Simulation summary

tetragonal CsMg₄PAs₂ (P4/mmm), at 1.5 GPa | vdW-DF3-opt1 (remark: without LO-TO splitting) | highest phonon wavenumber at q = 0 (without LO–TO splitting): 327 cm-1
rhombohedral Na₃HgF₆ (R3), at 8 GPa | HSE06 (remark: doubtful: a missing or small moment may come from starting with too little spin, or none) | calculated bandgap energy: 0.00 eV
rhombohedral Ga₂Al₃As₄Bi (R3m) | r2SCAN (remark: doubtful: two programs disagree under PBEsol) | κph ∥ c at room temperature: 8.267 W m-1 K-1
La2PdCuGe2 (P-6m2), +2.4% uniaxial strain along [1-100], other dimensions held | r2SCAN | mean NN distance: 2.761 Å | shortest La–X distance (X in the first shell): 3.260 Å | longest La bond length in the first coordination shell: 3.327 Å
tetragonal IrNiCu (I4mm) | PET-OMat-S (machine-learned potential) | minimum optical phonon frequency ω_min at the Γ point (imaginary modes negative): 133.7 cm-1
zinc-blende BeSe (F-43m), at 10 GPa | PBEsol+D3(BJ) | orientationally averaged electronic relative permittivity εr,∞: 6.335 | orientationally averaged refractive index in the long-wavelength limit: 2.517 | optical anisotropy Δn (ne − no): 0.000 [lab value: BeSe (F-43m) at ambient pressure: electronic permittivity = 6.1]
tetragonal Ti₅Ni₃ (P4/mmm), on the lattice of Ti5Ir3 | HSE06 | density of states within about 0.2 eV of the Fermi energy: 0.618 states/eV per atom
tetragonal SrMgZnGa₂ (I-4m2), at 2 GPa | HSE06 | density of states within about 0.2 eV of the Fermi energy: 0.375 states/eV per atom
triclinic Nb₂MoO₈ (P1), +0.8% biaxial strain in the (001) plane | PBEsol | static relative permittivity: 23.0
orthorhombic NbVWSi₆ (Fmm2) | LDA | formation energy from the elements: -0.48 eV/atom
rhombohedral ordered Hg₀.₄Zn₀.₆S₀.₆Se₀.₄ (R3m) | AM05 | formation energy from the elements: -0.48 eV/atom
trigonal CsAgSnCl₆ (P312), +4.5% shear strain between [11-20] and [1-100] | PBEsol | minimum optical phonon frequency ω_min at the Γ point (imaginary modes negative): 21.35 cm-1 | orientationally averaged electronic relative permittivity εr,∞: 2.862 | orientationally averaged refractive index in the long-wavelength limit: 1.692
Rb2ZnH4 (I4/mmm) | LDA | K0: 25 GPa
hexagonal TiPtIn (P6₃/mmc) | PBEsol | density of states within about 0.2 eV of the Fermi energy: 0.667 states/eV per atom | directionally averaged bare plasma frequency: 4.905 eV | ħω_p,ab: 3.233 eV | ωp ∥ c: 7.161 eV | direction-averaged resistivity scaling figure of merit (ρ0λ): 10.51 10⁻¹⁶ Ω m² | basal-plane ρλ: 22.22 10⁻¹⁶ Ω m²
hexagonal PbZnSSe (P6₃mc) | TPSSh | calculated bandgap energy: 1.10 eV
hexagonal Ti₃Fe₂Ga₃ (P-62m) | BEEF-vdW | average volume per atom: 14.6 Å³/atom
hexagonal GaBNAs (P-6m2), at 2 GPa | r²SCAN+rVV10 | average volume per atom: 15.2 Å³/atom
trigonal InGaAlAs₃ (P3m1) | PBEsol | minimum optical phonon frequency ω_min at the Γ point (imaginary modes negative): 43.58 cm-1 | directionally averaged lattice thermal conductivity κL at room temperature: 17.30 W m-1 K-1 | lattice thermal conductivity perpendicular to the c axis at room temperature: 19.00 W m-1 K-1 | κph ∥ c at room temperature: 13.87 W m-1 K-1 | κl,avg (300 K, no isotope scattering): 17.39 W m-1 K-1
LiMgAs (F-43m) | r2SCAN | average volume per atom: 19.5 Å³/atom
orthorhombic ordered Sn₀.₂₅Si₀.₇₅ (Pmmn) | r2SCAN | minimum optical phonon frequency ω_min at the Γ point (imaginary modes negative): 75.09 cm-1
NiAs-type SnCu (P6₃/mmc) | r²SCAN+SOC | average volume per atom: 18.6 Å³/atom [lab value: volume = 19.33 Å³/atom (diffraction)]
orthorhombic HfZr₂Co₃Zn₃In₃ (Imm2), +0.5% biaxial strain in the (001) plane | HSEsol (remark: doubtful: the gap is so narrow that the bands may be crossed or inverted) | calculated min. direct gap: 0.375 eV
CdHOBr (P63mc), +4.5% biaxial strain in the (0001) plane, other dimensions held | PBEsol | static relative permittivity: 10.6
LiCa4P3N6 (Im-3m) | PBEsol | νH: 0.265 | longitudinal sound velocity vl (polycrystalline): 6.488 km/s | polycrystalline transverse sound velocity: 3.669 km/s | Debye temperature derived from elastic moduli: 499.8 K
tetragonal ordered Sn₀.₃Si₀.₇ (I-4m2) | PBEsol | minimum optical phonon frequency ω_min at the Γ point (imaginary modes negative): 29.60 cm-1
tetragonal AlAs (P4₂/mnm), -1.2% uniaxial strain along [110] | optPBE-vdW | average volume per atom: 24.7 Å³/atom [lab value: unstrained AlAs (F-43m): volume = 22.67 Å³/atom (diffraction)]
cubic TiIrBi (F-43m) | WC (remark: without LO-TO splitting) | highest phonon wavenumber at q = 0 (without LO–TO splitting): 200 cm-1
tetragonal SrCa₂Al (P4/mmm) | PBEsol | density of states within about 0.2 eV of the Fermi energy: 0.961 states/eV per atom | average Fermi velocity: 3.639 10⁵ m/s | polycrystalline shear modulus in the Voigt-Reuss-Hill approximation: 15.09 GPa | VRH Young's modulus: 36.89 GPa | elastic constant C11: 44.35 GPa | elastic constant C12: 7.38 GPa
delafossite CuAlO₂ (R-3m) | PBEsol+DMFT | maximum PM-phase persistent d-shell moment: 0.000 μ_B | largest instantaneous d-shell magnetic moment: 0.365 μ_B
cubic Cs₃TaS₄ (I-43m), on the lattice of Tl3TaS4 | r2SCAN | minimum optical phonon frequency ω_min at the Γ point (imaginary modes negative): 46.55 cm-1 | orientationally averaged electronic relative permittivity εr,∞: 4.151 | orientationally averaged refractive index in the long-wavelength limit: 2.037 | optical anisotropy Δn (ne − no): 0.000
Cd4ZnSTe4 (R3m), -1.5% biaxial strain in the (11-20) plane | Stillinger-Weber (force field) (remark: without LO-TO splitting) | highest phonon wavenumber at q = 0 (without LO–TO splitting): 343 cm-1
tetragonal Ba₄MgTe₅ (I4/mmm) | r2SCAN | formation energy from the elements: -1.80 eV/atom